{"compound": "HfTi3Si4", "space_group": "Pmn21", "system": "-1.5% biaxial strain in the (001) plane", "method": "DFT-LDA", "strain energy per atom [meV/atom]": 7.865, "average in-plane stress (tensile positive) [GPa]": -5.632}
{"compound": "Ge2N4Si", "space_group": "Imma", "system": "(001) biaxial strain, ε∥ = -3%, ε⊥ = 0", "method": "GGA-PBE", "direction-averaged hole mass mh (harmonic mean) [m_0]": 0.926, "average in-plane stress (tensile positive) [GPa]": -19.20}
{"compound": "BGaPSb", "space_group": "P3m1", "system": "+0.8% equibiaxial strain in (10-10)", "method": "HSE06@PBE", "computed lowest direct bandgap [eV]": 1.568}
{"compound": "Sb2Te2S", "space_group": "R3m", "method": "r2SCAN+rVV10", "E_f [eV per atom]": -0.16}
{"compound": "La2MnSb4", "space_group": "P-4m2", "system": "[100], [001] shear strain component = +1.8%", "method": "DFT-LDA", "mean density of states in a window of roughly ±0.4 eV centred on EF [states/eV per atom]": 0.455, "maximum spin magnetic moment on a single atom [μB]": 3.578}
{"compound": "AlGa3O6", "space_group": "Cm", "system": "under uniaxial strain of +1.2% in the [100] direction", "method": "GGA-PBEsol", "cell parameter a [Å]": 12.29, "b-axis lattice constant [Å]": 2.997, "lattice parameter c [Å]": 5.751, "ρ_calc [g/cm3]": 5.364, "average nearest-neighbor distance ⟨dNN⟩ [Å]": 1.860, "shortest Ga–neighbor distance in the first coordination shell [Å]": 1.834}
{"compound": "GePt", "space_group": "F-43m", "method": "DFT-LDA", "mean density of states in a window of roughly ±0.2 eV centred on EF [states/eV per atom]": 0.418, "Fermi-surface average of vF [10⁵ m/s]": 9.596, "ΔE (vs. Pnma phase) [meV/atom]": 394.3}
{"compound": "InGa3Sb4", "space_group": "Pm", "method": "GGA-PBEsol", "remark": "doubtful: it includes the strain energy of another functional's geometry", "E_f [eV per atom]": -0.09}
{"compound": "Cr2HfN4Ti", "space_group": "P2/m", "system": "keeping the HfTiV2N4 lattice", "method": "GGA-PBEsol", "average nearest-neighbor distance ⟨dNN⟩ [Å]": 2.084, "average Cr-site bond length (6 nearest neighbors) [Å]": 2.074}
{"compound": "O9Pb3SnTi2", "space_group": "Cmmm", "method": "MACE-MPA-0 (machine-learned potential)", "remark": "without LO-TO splitting", "highest-frequency Γ mode without LO–TO splitting [cm⁻¹]": 769}
{"compound": "Ba3O9Ti2Zr", "space_group": "P4mm", "system": "under an applied pressure of 10 GPa", "method": "vdW-DF2", "electron effective mass m* [m_0]": 0.65}
{"compound": "Fe", "space_group": "Im-3m", "expt.": "saturation moment per atom = 2.22 μB (magnetization)", "method": "DFT-LDA", "magnetic moment per atom [μB/atom]": 2.04}